Calculations on RhSn2 (Fm-3m) with HSE12s yield a cell volume per atom of 21 Å^3/atom. In the lab, RhSn2 (I4/mcm) shows a volume of 19.25 Å³/atom (diffraction).